PBEsol run on monoclinic Al3BNAs2P (Cm) (remark: doubtful: it relaxed to a cell whose proportions differ from the given one's by over 8%) finished: computed band gap E_g = 0.0 eV
PBEsol run on orthorhombic Sn3FeMn2 (Cmmm), Al atom occupying a Sn lattice site (Al_Sn) (site 1 of 2), 1 out of 18 finished: density of states within about 0.4 eV of the Fermi energy = 0.525 states/eV per atom, spin polarisation of the electronic states near the Fermi level = -35.13 %, M_tot per cell = 35.77 μ_B, maximum local spin moment = 2.332 μ_B
PBEsol+DMFT run on trigonal Ni9Pt2Mn (0001) surface (P-3m1), 6.2 Å thick film finished: largest long-lived d-shell local moment in the paramagnetic state = 3.836 μ_B, largest unscreened (instantaneous) d-shell local moment = 3.940 μ_B
HSE06 run on orthorhombic IrNb2Ta2 (Fmmm) finished: density of states within about 0.4 eV of the Fermi energy = 0.520 states/eV per atom
rVV10 run on Mo2VSe6 (Cm), sheet, 1 layer finished: net magnetic moment μ = 0.1 μ_B/atom
PBEsol run on monoclinic Li3PS3O (Cm) finished: S-wave velocity of the polycrystalline material = 2.858 km/s, Debye temperature from elastic constants = 371.5 K
PET-OMAD-S (machine-learned potential) run on cubic InAg2Ca (110) surface (Fm-3m), 9.8 Å thick film finished: surface energy per unit area = 0.7 J/m²
HSE06 run on LaYCu2 (Fm-3m), (110) surface, 12.4 Å film finished: WF = 2.9 eV
HSE12s run on cubic CoRuY2 (110) surface (Fm-3m), 14.1 Å thick film (remark: doubtful: the cells may be in different spin or electronic states, so their differences needn't come from the stated change) finished: WF = 3.3 eV
SOGGA run on monoclinic SnTiHf2Te8 (P2/m) finished: density of states within about 0.4 eV of the Fermi energy = 0.410 states/eV per atom
SevenNet-0+D3(BJ) (machine-learned potential) run on triclinic AgCN4H4 (P-1), Pt atom occupying an Ag lattice site (Pt_Ag), 1 out of 4 finished: substitution energy E_sub = 0.7 eV
CAM-B3LYP run on 2H-InAs, Al atom occupying an In lattice site (Al_In), 5.56% Al doping finished: computed widest DOS gap near the Fermi level E_F = 3.110 eV, computed energy gap between occupied and unoccupied states = 3.110 eV [lab value: InAs (wurtzite, P63mc): band gap 0.48 eV (nanostructure, 10 K, polarized photocurrent spectroscopy)]
r2SCAN+D3(BJ)-ATM+SOC run on cubic InAuSb (F-43m), neutral Sb-on-Au antisite defect (Sb_Au), 48 atoms per supercell, pure elements as reference (remark: doubtful) finished: E_form = 0.9 eV
PBEsol run on CoNi2InSb (P-6m2), Hg substituting for In, 1 in 6 finished: substitution energy E_sub = 0.9 eV
PBEsol run on triclinic ordered GeS0.125Se0.75Te0.125 (P1), Bi atom occupying a Ge lattice site (Bi_Ge) (site 4 of 8), 1 out of 24 finished: computed energy gap between occupied and unoccupied states = 0.000 eV
MS-B86bl run on tetragonal ordered Mg3In0.75Ga0.25 (P4/mmm), Al atom occupying a Mg lattice site (Al_Mg) (site 4 of 5), 1 out of 48 (remark: doubtful: it includes the strain energy of another functional's geometry) finished: substitution energy E_sub = 0.3 eV
HSE06 run on monazite-type SrSeO4 finished: computed band gap E_g = 6.1 eV
r2SCAN run on cubic BiPd6O8 (Fm-3m), neutral vacancy on the Pd sublattice (V_Pd), calculated in a cell of 30 atoms finished: density of states within about 0.4 eV of the Fermi energy = 0.211 states/eV per atom
HSE06 run on InAlAsSb (Pmn21) finished: formation enthalpy = -0.3 eV/atom
EAM (force field) run on monoclinic MoTi4 (P2_1/m) (remark: doubtful: it relaxed to a cell whose proportions differ from the given one's by over 8%) finished: average volume per atom = 17 Å^3/atom
r2SCAN+SOC run on tetragonal AgPd2Sc2 (100) surface (P4/mbm), 7.3 Å thick film (remark: doubtful: it includes the strain energy of another functional's geometry) finished: surface energy per unit area = 1.5 J/m²
r2SCAN run on rhombohedral AlZn2Y4Mg (R-3m) finished: cell parameter a = 5.144 Å, unit cell dimension c = 25.28 Å
r2SCAN run on monoclinic Hg3Cd3S2Te4 (Pm), neutral Cu interstitial defect (Cu_i), calculated in a cell of 24 atoms finished: computed energy gap between occupied and unoccupied states = 0.000 eV
HSE06 run on hexagonal BeO (0001) surface (P6_3/m), 4.1 Å thick film finished: IP = 8.3 eV
HSE06 run on monoclinic Be3MgGe4P8 (C2) finished: energy at which optical absorption first reaches 10 per micrometre = 3.235 eV, R(589 nm) = 27.03 %, n at 589 nm = 3.166, extinction coefficient k at 589 nm = 0.003, n at 193 nm = 2.321, extinction coefficient k at 193 nm = 2.876
PBEsol run on tetragonal Al3Fe2 (001) surface (I4/mmm), 14.2 Å thick film finished: mean NN distance = 2.415 Å, film thickness measured between the outermost atomic centers = 12.38 Å, shortest interatomic distance = 2.378 Å
HSE06+D3(BJ) run on RhSbS3 (P21/m), sheet, 2 layers finished: IP = 5.4 eV
r2SCAN-L run on TaZrHfSe6, neutral Ta-on-Hf antisite defect (Ta_Hf) in a sheet, calculated in a cell of 36 atoms finished: density of states within about 0.4 eV of the Fermi energy = 0.365 states/eV per atom
OFR2 run on orthorhombic ordered Sn0.125Ge0.625Si0.25 (Amm2), As atom occupying a Si lattice site (As_Si), 1 out of 8 (remark: doubtful: it includes the strain energy of another functional's geometry) finished: substitution energy E_sub = 0.3 eV
MVS run on hexagonal Sn2IrZr6 (P-62m), In atom occupying a Sn lattice site (In_Sn), 1 out of 6 finished: density of states within about 0.4 eV of the Fermi energy = 0.843 states/eV per atom
r2SCAN run on Mg2GeO4 (Pbam) (remark: doubtful: this method may have relaxed the cell to another structure than the given one) finished: average volume per atom = 9 Å^3/atom [lab value: Mg2GeO4 (Fd-3m): volume 10.01 Å³/atom (diffraction)]
PBEsol run on orthorhombic SnPb2SSe2 (010) surface (Imm2), 12.0 Å thick film finished: surface energy per unit area = 0.2 J/m²